Na2SiN2 (C2/m, No. 12), keeping the Na2CN2 lattice by sX-LDA → calculated min. direct gap 2.370 eV
UBa2Na2O2S4 (P-1, No. 2), +2.4% axial strain in the [001] direction by DFT-r2SCAN → calculated min. direct gap 1.425 eV
SeO2 (Pmc2_1, No. 26), (100) biaxial strain, ε = -1.5% by PBE0 → calculated min. direct gap 6.191 eV, median optical transition energy 9.611 eV
YLuO3 (Pnma), +3% biaxial strain in the (100) plane by PBE0 → calculated min. direct gap 6.360 eV
GaIn7Se4S4 (P3m1, No. 156), (0001) biaxial strain, ε = -1.5% by HSE06+D3(BJ) → calculated min. direct gap 1.657 eV
lithium barium copper arsenide LiBa2CuAs2 (P-6m2, No. 187) by evGW@r2SCAN → calculated min. direct gap 1.033 eV
Sn4S3Se (Amm2) by DFT-HSE06 → calculated min. direct gap 0.974 eV [measured: SnS0.75Se0.25 (alloy, orthorhombic, Pnma): smallest direct gap 1.2 eV (film, UV-Vis transmission)]
Pb2SiO4 (Pnma), at 5 GPa by DFT-HSE06 → calculated min. direct gap 4.263 eV
Bi2TeO6 (Cmce, No. 64) by DFT-HSE06 → calculated min. direct gap 2.815 eV
cubic TaKO3, (110) biaxial strain, ε = -1% by DFT-PBEsol → calculated min. direct gap 2.669 eV [measured: unstrained TaKO3 (Pm-3m): smallest direct gap 4.35 eV (single crystal, spectroscopic ellipsometry)]
BaAg2GeSSe3 (P1) by DFT (LDA) (remark: doubtful: the gap is so narrow that the bands may be crossed or inverted) → calculated min. direct gap 0.487 eV
Ga3In5Se7S (P3m1, No. 156), (0001) biaxial strain, ε = +1.6% by r2SCAN+D3(BJ) → calculated min. direct gap 0.612 eV
Zr2HfS5Te (P1, No. 1), +2% (001) biaxial strain, out-of-plane dimension fixed by LC-ωPBE → calculated min. direct gap 6.652 eV
AlYGeO5 (Pbam, No. 55) by DFT-r2SCAN → calculated min. direct gap 4.747 eV
RbTlLi2Cd2Te4 (C222) by DFT-r2SCAN → calculated min. direct gap 2.002 eV
IrSeBr (Pmmn), on the lattice of IrSBr by HISS → calculated min. direct gap 1.648 eV
cesium lead fluoride Cs2PbF6 (Fm-3m, No. 225), keeping the Cs2SnF6 lattice by DFT-HSE06 → calculated min. direct gap 5.828 eV
lithium thallium oxide LiTlO (Pmmn, No. 59) by DFT-HSE06 → calculated min. direct gap 1.794 eV, G_VRH 11.84 GPa, Young's modulus E in the Hill approximation 29.89 GPa, Voigt-Reuss-Hill Poisson ratio ν_VRH 0.262, longitudinal wave speed cL in a polycrystal 2.241 km s⁻¹, transverse acoustic velocity vT in polycrystalline form 1.273 km s⁻¹
Na4TeO5 (I4, No. 79) by TPSSh → calculated min. direct gap 3.233 eV
Sr2SH2 (P-3m1, No. 164) by sX-LDA → calculated min. direct gap 3.512 eV, median optical transition energy 7.204 eV
strontium magnesium tantalum oxide SrMg2Ta2O8 (R3m, No. 160), keeping the SrMg2V2O8 lattice by PBE0 → calculated min. direct gap 5.830 eV
magnesium lead phosphide MgPbP2 (I-42d, No. 122) by DFT-HSE06 → calculated min. direct gap 1.147 eV, hole effective mass (harmonic mean over directions) 0.245 m_0, median optical transition energy 4.144 eV
ZnAl2O4 spinel (Fd-3m) by DFT-r2SCAN → calculated min. direct gap 4.778 eV
Al3NP2 (P3m1, No. 156) by B3LYP → calculated min. direct gap 1.547 eV